DFT results

- TaW7 [Cmmm]: r2SCAN meta-GGA density of states within about 0.2 eV of the Fermi energy 0.367 states/eV per atom
- SnMoS4 [P-6m2], -0.75% biaxial strain in the (0001) plane: DFT-LDA mean atomic volume 19 Å^3/atom
- AuBr [#138]: r2SCAN+D3(BJ) ρ 8.364 g/cm3, unit-cell parameter a 4.196 Å, cell length c 12.49 Å [experimental value: a = 4.296, c = 12.146 Å (diffraction); AuBr (tetragonal): density 8.2 g/cm³ (298 K)]
- Li$_{2}$CoCl$_{4}$ [#65]: r2SCAN meta-GGA (remark: doubtful: the cells may differ in a second way, such as a distortion that only some of them made, so their differences needn't come from the stated change) calculated energy band gap 1.3 eV
- GaY4N5 [R3m]: optB86b-vdW calculated energy band gap 0.9 eV
- InGa$_{4}$AlN$_{6}$ [#8], +2% biaxial strain in the (010) plane: DFT (PBE) mean atomic volume 13 Å^3/atom
- PbGe$_{7}$ [#156]: DFT (PBE) density of states within about 0.2 eV of the Fermi energy 0.152 states/eV per atom
- beta-MnO$_{2}$, -1% biaxial strain in the (001) plane: DFT (PBEsol) net magnetization 0.0 Bohr magnetons per atom
- Al$_{2}$Rh [#123]: r2SCAN meta-GGA mean atomic volume 17 Å^3/atom
- Al$_{5}$BSb$_{6}$ [#156]: MACE-MPA-0 (machine-learned potential) lowest optical-branch frequency at the BZ center (negative for an imaginary mode) 32.00 cm-1
- FeSe, sheet: DFT (PBE) (remark: doubtful) lowest optical-branch frequency at the BZ center (negative for an imaginary mode) 143.3 cm-1
- Pd$_{2}$TeSe$_{3}$ [#4], -1.5% biaxial strain in the (010) plane: MACE-MPA-0 (machine-learned potential) E(ε) − E(0) 2.433 meV/atom, average in-plane normal stress (+ tensile, − compressive) -1.185 GPa
- otavite (CdCO$_{3}$) [#167]: DFT (PBE) conduction-band effective mass 0.56 m_0
- HfZr$_{2}$TiN$_{4}$ [#74], Imma order with 62% unlike pairs: PET-OMAD-S (machine-learned potential) Hill shear modulus 140.2 GPa, Young's modulus (Voigt–Reuss–Hill average) 352.5 GPa, maximum zone-centre vibrational frequency of the computational cell 582.5 cm-1, E − E(Cmmm ordering) -5.689 meV/atom
- elpasolite Cs$_{2}$NaYCl$_{6}$, on the lattice of Cs2NaLaCl6: HSE06 hybrid DFT calculated energy band gap 6.6 eV
- zinc-blende MgTe: r2SCAN+D4 bulk modulus B 39 GPa